* Al1 Bi1 S6 Sb2 (R3m, No. 160): LDA mean atomic volume 22.0 Å³/atom
* CsCl-type MnPd: MACE-MPA-0 (machine-learned potential) (remark: not the ground state) mean atomic volume 15.2 Å³/atom; vs expt.: volume 15.63 Å³/atom (diffraction)